According to HSEsol, cubic CeRu4Sb12 (space group No. 204) has a spin moment at the Ce site of 1.04 Bohr magnetons.
According to r2SCAN+rVV10, rhombohedral Ce15B8N25 (space group No. 167) has a spin moment at the Ce site of 0.56 Bohr magnetons.
At the LDA level, tetragonal CeC2 (space group No. 139) shows a spin moment at the Ce site of 0.00 Bohr magnetons. Experiment gives CeC2 (I4/mmm) an ordered moment of 1.74 μB (tetragonal, for Ce, 4.2 K).
At the optB88-vdW level, filled skutterudite CeRu4P12 shows a spin moment at the Ce site of 0.00 Bohr magnetons.
At the HSEsol level, tetragonal CeCoIn5 (space group No. 123) shows a spin moment at the Ce site of 1.04 Bohr magnetons and a spin moment at the Co site of 1.77 Bohr magnetons.
At the vdW-DF3-opt2 level, orthorhombic CeTe3 (space group No. 63) shows a spin moment at the Ce site of 0.76 Bohr magnetons.
At the AM05 level, hexagonal CeNi2Al3 (space group No. 191) shows a spin moment at the Ce site of 0.00 Bohr magnetons.
According to r2SCAN+D4, CsCeCdSe3 (space group Cmcm) has a spin moment at the Ce site of 1.02 Bohr magnetons.
At the optB86b-vdW level, cubic CeIn3 (space group No. 221) shows a spin moment at the Ce site of 0.80 Bohr magnetons. As measured, CeIn3 (Pm-3m) has an ordered moment of 0.65 μB (AuCu3 type, for Ce).
According to BLYP, cubic CeS (space group No. 225) has a spin moment at the Ce site of 0.86 Bohr magnetons. Experiment gives it an ordered moment of 0.57 μB (for Ce).
At the AM05 level, tetragonal CeRu2Si2 (space group No. 139) shows a spin moment at the Ce site of 0.00 Bohr magnetons.
At the optB86b-vdW level, filled skutterudite CeFe4P12 (space group No. 204) shows a spin moment at the Ce site of 0.00 Bohr magnetons.